At the GGA-PBE level, Ti3Nb3C4 (P3m1) shows a density of states within about 0.2 eV of the Fermi level of 0.612 states/eV per atom. At the HSE06+SOC level, CdI2-type PtSe2 shows a calculated band gap of 0.0 eV. Measurements on PtSe2 (1T, P-3m1) find a band gap of 0.62 eV (film, bilayer, scanning tunneling spectroscopy). According to PBE+D3(BJ), LiH2N (P4_2/ncm) has a volume of 7 Å³/atom. Experiment gives LiH2N (I-4) a volume of 8.13 Å³/atom (diffraction). At the r2SCAN+rVV10 level, TaWCo4 (F-43m) (FM spin arrangement) shows a density of states within about 0.2 eV of the Fermi level of 0.903 states/eV per atom, a spin polarisation near the Fermi level of 2.67 % and a largest spin moment on one atom of 1.642 μB. According to rev-vdW-DF2, ZnPbO2 (P4mm) (uniaxial [110] strain of +0.8%) has a lattice constant a of 4.023 Å, a lattice constant c of 4.047 Å, a density of 7.721 g/cm³, a mean distance to the nearest neighbour of 2.123 Å, a shortest distance from Pb to its first shell of neighbours of 2.379 Å and a longest distance from Pb to its first shell of neighbours of 2.379 Å. At the GGA-PBEsol level, 2H-SiC (P6_3mc) shows a hole mass (harmonic mean over directions) of 0.721 m_e. In experiments on SiC (alpha, wurtzite, P63mc), the hole mass is 1 m_e (300 K). According to r²SCAN, defect chalcopyrite ZnGa2S4 (uniaxial ε_[100] = +1%, ε_⊥ = 0) has an electron effective mass of 0.24 m_e. At the GGA-PBE level, NbMoN2 (P-3m1) (ε_biax = +2.4% in the (10-10) plane) shows a density of states within about 0.2 eV of the Fermi level of 0.442 states/eV per atom, a mean Fermi velocity of 5.377 10⁵ m/s, an energy relative to the unstrained cell of 24.77 meV/atom and a mean in-plane stress, positive in tension of 15.09 GPa. At the HSE level, HfZrGeSnO8 (I-4) shows a calculated smallest direct gap of 5.318 eV. At the PBE+U level, Ag6Ti2MnF18 (P-3m1) shows a lattice constant a of 9.966 Å and a lattice constant c of 5.007 Å. At the AM05 level, Lu2YSc3O9 (P3m1) (ε_biax = +3% in the (0001) plane) shows a calculated band gap of 3.2 eV. According to r²SCAN, Pb2ZrTiO6 (Pmm2) has a volume of 14 Å³/atom. According to GGA-PBEsol, Co2PtNiSi4 (Pm) (at 3 GPa) has a lattice constant a of 5.163 Å, a lattice constant b of 3.297 Å, a lattice constant c of 5.773 Å, a density of 8.177 g/cm³, a mean distance to the nearest neighbour of 2.279 Å and a shortest distance from Si to its first shell of neighbours of 2.218 Å. According to GGA-PBEsol, Pb3Ge5 (P3m1) (at the lattice parameters of Sn3Ge5) has a calculated band gap of 0.0 eV. According to HSE, BaCuO2 (Cmcm) has a calculated band gap of 0.0 eV. At the PET-MAD-S 1.6 (machine-learned potential) level, Nb (Im-3m) shows a longitudinal speed of sound in a polycrystal of 3.720 km/s, a transverse speed of sound in a polycrystal of 0.964 km/s and an elastic Debye temperature of 124.4 K. Experiment gives Nb (Im-3m) a longitudinal speed of sound of 5.06 km/s, a transverse speed of sound of 2.1 km/s (polycrystal, 293 K) and a Debye temperature of 276 K (bcc). According to PBE+U, NaCrP2O7 (P21) has a formation energy of -2.7 eV/atom. At the GGA-PBE level, CuSiP2 (I-42d) shows a formation energy of -0.1 eV/atom. According to PET-OMat-S (machine-learned potential), alpha-Zr (ε_biax = -1.5% in the (10-10) plane) has an energy relative to the unstrained cell of 4.134 meV/atom and a mean in-plane stress, positive in tension of -1.884 GPa. According to MACE-MPA-0+D3(BJ) (machine-learned potential), ordered ZrS1.5Se0.5 (P3m1) has an elastic constant C44 of 4.45 GPa. According to GGA-PBE, Nd2Ni12P7 (P-6) has a volume of 13 Å³/atom. At the revTPSS level, an atomically thin sheet of GeSb2Se4 (remark: doubtful) shows an ionization potential of 5.5 eV. According to MACE-MPA-0+D3(BJ) (machine-learned potential), MoTe4Br (P-1) (at 2 GPa) (remark: doubtful) has a volume of 27 Å³/atom. At the r²SCAN level, MgCd4Zn3O8 (Pm) (uniaxial [001] strain of -2.4%) shows a longest distance from Zn to its first shell of neighbours of 1.999 Å and a mean transverse strain of 0.963 %.